Calculations on PtPd (P4/mmm) (on the lattice of PtAu) with PET-OMAD-S (machine-learned potential) yield a bulk elastic modulus of 163 GPa. Calculations on Na2TaVO6 (P4/mmm, no. 123) with r2SCAN yield a net magnetic moment μ of 0.0 μB per atom. Calculations on thorium diantimonide (P4/nmm, no. 129) (-0.75% isotropic strain within the (110) plane) with PET-OMat-S (machine-learned potential) yield a cell volume per atom of 30 Å³/atom. Experimentally, unstrained ThSb2 (P4/nmm) has a volume of 28.97 Å³/atom (diffraction). With PBEsol, we obtain for octalithium stannate (R-3, no. 148) (-1% isotropic strain within the (10-10) plane) a lattice constant c of 15.12 Å, a density of 3.464 g cm⁻³, a mean nearest-neighbor separation of 1.913 Å, a d_min(O–first shell) of 1.857 Å, a longest O–neighbour distance in the first coordination sphere of 2.120 Å and an ε_⊥ (normal to the (10-10) plane) of 0.668 %. Experiment gives unstrained Li8SnO6 (R-3) a = 5.464, c = 15.267 Å (diffraction). With PBE, we obtain for TaVCN (Pmm2) (at 4 GPa) a calculated bandgap energy of 0.0 eV. Calculations on Pt (Fm-3m) with PBE yield a density of 20.71 g cm⁻³, a mean nearest-neighbor separation of 2.807 Å, a lattice parameter along the a axis of 3.970 Å and an average of the 12 shortest interatomic distances from the Pt site of 2.807 Å. Measurements on it find a density of 21.45 g/cm³ (pure) and a = 3.923 Å (face-centered cubic). With PBEsol, we obtain for Fe2Co3PtNi6 (Pm, no. 6) (+2% (010) biaxial strain, out-of-plane dimension fixed) a DOS near E_F (about ±0.4 eV) of 1.098 states/eV per atom, a degree of spin polarisation around E_F of -55.86 %, a largest local magnetic moment (spin contribution) of 2.792 Bohr magnetons and an average in-plane stress (tensile positive) of 8.801 GPa. With rSCAN, we obtain for sinoite (disilicon dinitride oxide) a calculated bandgap energy of 5.5 eV.